Simulation summary

With DFT-HSE06, we obtain for NbMo<sub>2</sub>Pt [Ama2, No. 40] (remark: doubtful: it includes the strain energy of another functional's geometry) a formation energy of -0.23 eV per atom.

Calculations on Pd<sub>2</sub>AuSn<sub>4</sub> [C2/m, No. 12] with PET-OMat-S (machine-learned potential) yield a formation energy of -0.34 eV per atom.

Calculations on Ti<sub>2</sub>CoCu<sub>3</sub>Al<sub>2</sub> [Pm, No. 6] with PET-OMat-S (machine-learned potential) yield a formation energy of -0.20 eV per atom.

Calculations on ordered Ba<sub>0.5</sub>Ca<sub>0.5</sub>F [R-3m, No. 166] with PBEsol+D3 (remark: doubtful: it includes the strain energy of another functional's geometry) yield a formation energy of -2.90 eV per atom.

With WC, we obtain for monoclinic Te2SeSO8 [Cm, no. 8] (remark: doubtful: it includes the strain energy of another functional's geometry) a formation energy of -0.94 eV per atom.

With MACE-MPA-0 (machine-learned potential), we obtain for Ni2CuAl5 [R3m] a formation energy of -0.16 eV per atom.

Calculations on Np<sub>2</sub>NSb [R-3m, No. 166] with MACE-MPA-0 (machine-learned potential) yield a formation energy of -0.57 eV per atom.

With DFT-HSE06, we obtain for Zr<sub>2</sub>C [R-3m, No. 166] (remark: doubtful: it includes the strain energy of another functional's geometry) a formation energy of -0.76 eV per atom.

Calculations on PtSSe [Pm, No. 6] with PET-OMat-S (machine-learned potential) (remark: doubtful: it includes the strain energy of another functional's geometry) yield a formation energy of -0.36 eV per atom.

Calculations on PdF<sub>3</sub> [P321, No. 150] with vdW-DF-cx (remark: doubtful: it relaxed to a cell whose proportions differ from the given one's by over 8%) yield a formation energy of -1.26 eV per atom. In experiments on PdF3 (R-3), the formation enthalpy is -482 kJ/mol.

With DFT (LDA), we obtain for Ta<sub>2</sub>SbO<sub>7</sub>F [Cmmm, No. 65] a formation energy of -2.84 eV per atom.

Calculations on Rb<sub>2</sub>Au<sub>2</sub>SeTe [Amm2, No. 38] with DFT-HSE06 yield a formation energy of -0.79 eV per atom.

Calculations on Mo<sub>2</sub>BC [Cmcm, No. 63] with BEEF-vdW (remark: doubtful: it includes the strain energy of another functional's geometry) yield a formation energy of -0.29 eV per atom.

Calculations on MgSc<sub>2</sub>Au [P4/mmm, No. 123] with r2SCAN+SOC yield a formation energy of -0.51 eV per atom.

With DFT-PBEsol, we obtain for PbSi<sub>4</sub>O<sub>9</sub> [P-6c2, No. 188] a formation energy of -2.63 eV per atom.

Calculations on Ti5NbAl2C4 [P-3m1] with DFT-r2SCAN yield a formation energy of -0.89 eV per atom.

Calculations on In<sub>3</sub>Se<sub>4</sub> [P-43m, No. 215] with DFT-HSE06 yield a formation energy of -0.54 eV per atom.

With r2SCAN+rVV10, we obtain for a two-dimensional (2D) nanosheet of Li<sub>2</sub>HfBr<sub>6</sub> [P-31m, No. 162] (1L nanosheet) (remark: doubtful: it includes the strain energy of another functional's geometry) a formation energy of -1.84 eV per atom.

Calculations on Ti<sub>2</sub>ZrCoRh<sub>2</sub> [I4mm, No. 107] with DFT-r2SCAN (remark: doubtful: it includes the strain energy of another functional's geometry) yield a formation energy of -0.66 eV per atom.

With SevenNet-l3i5 (machine-learned potential), we obtain for Ca<sub>2</sub>AsH [P4/nmm, No. 129] a formation energy of -0.95 eV per atom.

Calculations on Al6P5Sb [C2] with DFT-PBEsol yield a formation energy of -0.47 eV per atom.

With r2SCAN+SOC, we obtain for Ta<sub>3</sub>Nb<sub>2</sub>Au [Cmmm, No. 65] a formation energy of -0.08 eV per atom.

Calculations on RuRhCo [I4mm, No. 107] with DFT-HSE06 (remark: doubtful: it includes the strain energy of another functional's geometry) yield a formation energy of 0.10 eV per atom.

Calculations on Zn<sub>2</sub>Sn<sub>2</sub>PSb<sub>3</sub> [C2, No. 5] with WC (remark: doubtful: it includes the strain energy of another functional's geometry) yield a formation energy of -0.05 eV per atom.

With AM05, we obtain for Sc3InN2 [P63/mmc] (remark: doubtful: it includes the strain energy of another functional's geometry) a formation energy of -1.65 eV per atom.

With DFT-HSE06, we obtain for Mg4Nb2O9 [P-3c1] a formation energy of -2.90 eV per atom. Experiment gives it a formation enthalpy of -4424 kJ/mol, or -3.057 eV/atom (powder, DSC heat of reaction of MgO with Nb2O5).

Calculations on Ga4SiGeTe2 [I-4] with DFT-HSE06 yield a formation energy of -0.23 eV per atom.

Calculations on BaAl<sub>2</sub>O<sub>4</sub> [Ama2, No. 40] with DFT (LDA) yield a formation energy of -3.47 eV per atom. As measured, BaAl2O4 (P63) has a formation enthalpy of -2324 kJ/mol, or -3.441 eV/atom (298 K, Kubaschewski's thermochemical tables).

Calculations on Sr<sub>8</sub>SiGe<sub>3</sub>O<sub>16</sub> [P1, No. 1] with SevenNet-0+D3(BJ) (machine-learned potential) yield a formation energy of -2.79 eV per atom.

With DFT-HSE06, we obtain for Ga4NbVP2O16 [I-4] a formation energy of -2.32 eV per atom.

Calculations on Sc3As2S [Immm] with SevenNet-l3i5 (machine-learned potential) yield a formation energy of -1.57 eV per atom.

Calculations on TaVGe [Pnma, No. 62] with mBEEF (remark: doubtful: it includes the strain energy of another functional's geometry) yield a formation energy of -0.46 eV per atom.